According to SevenNet-l3i5 (machine-learned potential), Mo3HfN4 (space group P4/mmm) (remark: without LO-TO splitting) has a top optical phonon of 569 cm⁻¹.
Experiment gives unstrained Sb2Te3 (rhombohedral, R-3m) a highest zone-centre phonon of 165 cm⁻¹ (Raman spectroscopy). According to PBE+D3(BJ), Sb2Te3 (antimony telluride) (space group R-3m) (biaxially strained by +1.5% in the (0001) plane) (remark: without LO-TO splitting) has a top optical phonon of 162 cm⁻¹.
At the GGA-PBEsol level, Th2SbN2 (space group I4/mmm) (biaxially strained by -1% in the (001) plane) (remark: without LO-TO splitting) shows a top optical phonon of 569 cm⁻¹.
Measurements on unstrained CuCl (F-43m) find a highest zone-centre phonon of 173 cm⁻¹ (single crystal, 80 K, Raman). At the PET-OMat-S (machine-learned potential) level, wurtzite CuCl (space group P63mc) (-1.5% biaxial strain in the (0001) plane) (remark: without LO-TO splitting) shows a top optical phonon of 262 cm⁻¹.
According to GFN1-xTB (tight binding), AlGa4In2P7 (space group Imm2) (remark: without LO-TO splitting) has a top optical phonon of 395 cm⁻¹.
According to r²SCAN, Cu2Zn (space group I4/mmm) (biaxially strained by +2% in the (001) plane) (remark: without LO-TO splitting) has a top optical phonon of 199 cm⁻¹.
At the PET-OMat-S (machine-learned potential) level, CsCl-type SiRu (biaxially strained by +0.8% in the (001) plane) (remark: without LO-TO splitting) shows a top optical phonon of 221 cm⁻¹.
As measured, GaSb (F-43m) has a highest zone-centre phonon of 226 cm⁻¹ (by Raman scattering, on a bulk sample). According to PET-MAD-S 1.6+D3(BJ) (machine-learned potential), zinc-blende gallium antimonide (space group F-43m) (biaxially strained by -1% in the (001) plane) (remark: without LO-TO splitting) has a top optical phonon of 230 cm⁻¹.
At the MACE-MPA-0 (machine-learned potential) level, HfSnMg2O6 (space group R3) (remark: without LO-TO splitting) shows a top optical phonon of 644 cm⁻¹.
At the GGA-PBE level, orthorhombic sodium hydroxide (uniaxially strained by -4.5% along [010]) (remark: without LO-TO splitting) shows a top optical phonon of 3710 cm⁻¹.
At the GGA-PBE level, HfNF (space group F-43m) (remark: without LO-TO splitting) shows a top optical phonon of 524 cm⁻¹.
As measured, SrTiO3 (Pm-3m) has a highest zone-centre phonon of 544 cm⁻¹ (cubic perovskite, single crystal, 300 K, infrared ellipsometry). At the GGA-PBEsol level, cubic strontium titanate (remark: without LO-TO splitting) shows a top optical phonon of 534 cm⁻¹.
In the lab, TiO2 (P42/mnm) shows a highest zone-centre phonon of 826 cm⁻¹ (rutile, Raman-active B2g mode). At the GGA-PBEsol level, rutile (titanium dioxide) (remark: without LO-TO splitting) shows a top optical phonon of 794 cm⁻¹.
At the MACE-MPA-0 (machine-learned potential) level, NbRuSb (space group F-43m) (on the lattice of NbCoSb) (remark: without LO-TO splitting) shows a top optical phonon of 274 cm⁻¹.
As measured, unstrained GaInP2 (alloy, F-43m) has a highest zone-centre phonon of 372 cm⁻¹ (infrared transmission). According to r²SCAN, GaInP2 (space group Pmn21) (biaxially strained by -1.5% in the (001) plane) (remark: without LO-TO splitting) has a top optical phonon of 377 cm⁻¹.
According to GGA-PBE, AlIn2PSb2 (space group P3m1) (remark: without LO-TO splitting) has a top optical phonon of 310 cm⁻¹.
According to SevenNet-l3i5 (machine-learned potential), MoRuCN (space group P63mc) (remark: without LO-TO splitting) has a top optical phonon of 623 cm⁻¹.
According to r²SCAN, SnSi5 (space group P3m1) (remark: without LO-TO splitting) has a top optical phonon of 494 cm⁻¹.
At the DFT-LDA level, a nanosheet of CdSnSSe (under an in-plane biaxial strain of -0.8%) (remark: without LO-TO splitting) shows a top optical phonon of 252 cm⁻¹.
According to PET-MAD-S 1.6 (machine-learned potential), HfWTa3C5 (space group Imm2) (remark: without LO-TO splitting) has a top optical phonon of 633 cm⁻¹.
According to MACE-MPA-0 (machine-learned potential), CoRuMo2 (space group P4/mmm) (remark: without LO-TO splitting) has a top optical phonon of 184 cm⁻¹.
According to GGA-PBEsol, rock-salt HfC (space group Fm-3m) (-1% uniaxial strain along [001]) (remark: without LO-TO splitting) has a top optical phonon of 488 cm⁻¹.
At the MACE-MPA-0 (machine-learned potential) level, In2MoRbF6 (space group Fm-3m) (remark: without LO-TO splitting) shows a top optical phonon of 505 cm⁻¹.
At the PET-MAD-S 1.6 (machine-learned potential) level, SnCs2GeCl6 (space group P4/mmm) (remark: without LO-TO splitting) shows a top optical phonon of 236 cm⁻¹.
At the MACE-MPA-0 (machine-learned potential) level, Ga3Al2As3Bi2 (space group R3m) (remark: without LO-TO splitting) shows a top optical phonon of 333 cm⁻¹.
At the PET-OMAD-S (machine-learned potential) level, MoW2S9 (space group Cmmm) (remark: without LO-TO splitting) shows a top optical phonon of 453 cm⁻¹.
Experimentally, unstrained TaNO (P21/c) has a highest zone-centre phonon of 835 cm⁻¹ (powder, Raman at ambient conditions). At the GGA-PBE level, beta-TaNO (uniaxially strained by -2.4% along [001]) (remark: without LO-TO splitting) shows a top optical phonon of 819 cm⁻¹.
Measurements on HgSe (F-43m) find a highest zone-centre phonon of 133 cm⁻¹ (90 K, Raman scattering). At the PET-MAD-S 1.6+D3(BJ) (machine-learned potential) level, cinnabar-type mercury selenide (remark: without LO-TO splitting) shows a top optical phonon of 226 cm⁻¹.
According to Stillinger-Weber (force field), HgCdSTe (space group P3m1) (biaxially strained by -2% in the (0001) plane) (remark: without LO-TO splitting) has a top optical phonon of 338 cm⁻¹.
At the PET-MAD-S 1.6 (machine-learned potential) level, Mg4CdS5 (space group R3m) (remark: without LO-TO splitting) shows a top optical phonon of 410 cm⁻¹.
At the MACE-MPA-0 (machine-learned potential) level, CuRh3WTa (space group R3m) (remark: without LO-TO splitting) shows a top optical phonon of 338 cm⁻¹.
At the PET-OMat-S+D3(BJ) (machine-learned potential) level, GaInS2 (space group P-6m2) (remark: without LO-TO splitting) shows a top optical phonon of 330 cm⁻¹.